DFT-PBEsol gives Al2YInN4 in No. 82 an electron effective mass of 0.25 m_0.

DFT-PBE predicts that RhCuAl2 in P4/mmm has a formation energy of -0.63 eV/atom.

DFT-r2SCAN predicts that zinc-blende AlP in F-43m (-1% uniaxial strain along [111]) has a total energy per atom referenced to zero strain of 1.053 meV/atom and a uniaxial stress (+ tensile, − compressive) of -1.635 GPa.

DFT-PBEsol gives ScLiS2 in No. 166 (under 4 GPa pressure) a volumetric change of -5.699 %.

GW (G0W0 from PBE) predicts that rock-salt RbCl in Fm-3m has a calculated band gap of 7.87 eV. In experiments on it, the band gap is 8.3 eV.

DFT-PBE predicts that La2O2Te in No. 139 (remark: doubtful) has a harmonic mean of the directional hole effective masses of 0.505 m_0.

PBE0 gives ZnTe in F-43m (-1% biaxial strain in the (001) plane) a calculated band gap of 2.92 eV. Measurements on unstrained ZnTe (sphalerite, F-43m) find a band gap of 2.2 eV.

PET-OMAD-S (machine-learned potential) predicts that zinc-blende BP in F-43m (+0.5% uniaxial strain along [111]) has a Tr(κ_L)/3 at 300 K of 446.4 W m-1 K-1, an in-plane (⊥ c) lattice thermal conductivity at 300 K of 444.5 W m-1 K-1, a lattice thermal conductivity κ_L along c at 300 K of 450.2 W m-1 K-1 and an average κ_L at 300 K (isotopically pure) of 494.4 W m-1 K-1. As measured, unstrained BP (F-43m) has a thermal conductivity of 350 W/(m K) (300 K) and a thermal conductivity of 540 W/(m K). As measured, unstrained BP (zincblende, F-43m) has a thermal conductivity of 4.6 W/(cm K).

DFT-PBEsol predicts that GaAlAu in No. 216 (1/1 superlattice) (remark: doubtful) has a dimensionless electron–phonon coupling λ_el-ph of 0.417.

DFT-PBEsol gives rocksalt LaTe an electronic DOS in a window of about ±0.2 eV centered on the Fermi energy of 0.694 states/eV per atom, a Fermi-surface average of v_F of 6.363 10⁵ m/s, a Voigt–Reuss–Hill shear modulus of 23.51 GPa, an E_Hill of 62.62 GPa, a second-order elastic constant C11 of 160.9 GPa and a second-order elastic constant C12 of 12.74 GPa.

DFT-PBEsol gives L12 ScGa3 in Pm-3m an atomic volume of 16.6 A^3/atom. Experimentally, it has a volume of 17.17 Å³/atom (diffraction).

PBE0 predicts that ordered HgSe0.5S0.5 in No. 115 has a calculated band gap of 0.00 eV.